Compound  Space group  Case  Method  Remark  Result  experimental value
ordered Sn₀.₄Si₀.₆  Imm2, orthorhombic  pressurized to 4.5 GPa  PET-OMAD-S (machine-learned potential)  without LO-TO splitting  highest optical phonon frequency at Γ 481 cm-1  -
Ti₂HfC₃  P3m1, trigonal  -  HSE  -  formation enthalpy -0.72 eV per atom  -
AuAg₂Pt₃Ca₃Sr₃  C2, monoclinic  (100)-plane biaxial strain: +2.4%  optB88-vdW  -  electronic DOS in a window of about ±0.4 eV centered on the Fermi energy 0.420 states/eV per atom; strain-induced change in total energy 9.288 meV atom⁻¹; mean in-plane stress (negative in compression) 2.226 GPa  -
PtPdNi4  F-43m  on the lattice of MnPdNi4  PBEsol+SOC  -  electronic DOS in a window of about ±0.2 eV centered on the Fermi energy 1.699 states/eV per atom; max. atomic spin moment m_s 0.614 μB; magnitude of the largest atomic orbital magnetic moment 0.141 μB  -
Ca₄GeAs  P4/mmm, tetragonal  -  PET-OMat-S (machine-learned potential)  -  formation enthalpy -0.78 eV per atom  -
B19 WIr  Pmma  -  optB88-vdW  -  average volume per atom 15.2 Å³ per atom  volume 14.78 Å³/atom (diffraction)
AuC₂N₃  Cmcm, orthorhombic  -  r2SCAN+D3(BJ)  -  crystal density 5.346 g/cm³; mean NN distance 1.317 angstrom; lattice parameter along the a axis 3.369 angstrom; length of lattice vector b 5.802 angstrom; lattice parameter c 16.71 angstrom  -
ZrHfLu₄N₆  C2/m, monoclinic  -  SOGGA11  -  electronic DOS in a window of about ±0.4 eV centered on the Fermi energy 0.173 states/eV per atom  -